DFT results

DFT (PBEsol) run on TiGeSi4N8 (space group Pm, No. 6) finished: mean electron effective mass = 1.40 m_e
RPBE run on ordered VSSe0.5Te0.5, freestanding sheet (remark: doubtful) finished: work function = 4.76 eV
DFT (PBEsol) run on SrMgH4 (space group Cmc21), at 2 GPa finished: calculated band gap = 2.38 eV
DFT (PBE) run on YInTe2Cl2, freestanding sheet finished: hole mass (harmonic mean over directions) = 0.726 m_e
SCAN run on RuCuAl2 (space group Cmmm, No. 65), -1% biaxial strain parallel to (100) finished: density of states within about 0.4 eV of the Fermi level = 0.285 states/eV per atom
r²SCAN+rVV10 run on ordered WS1.5Te0.5 (space group P3m1, No. 156) finished: volume = 19.8 Å³/atom
DFT (PBEsol) run on rock-salt TiN (space group Fm-3m) finished: volume = 9.3 Å³/atom; vs experiment: volume 9.51 Å³/atom (diffraction)
DFT (PBE) run on ordered HgS0.5Se0.25Te0.25 (space group P3m1, No. 156), -2% biaxial strain parallel to (11-20) finished: lattice constant a = 4.363 Å, lattice constant c = 28.35 Å, density = 7.467 g/cm³, mean distance to the nearest neighbour = 2.632 Å, shortest distance from S to its first shell of neighbours = 2.564 Å, longest distance from S to its first shell of neighbours = 2.666 Å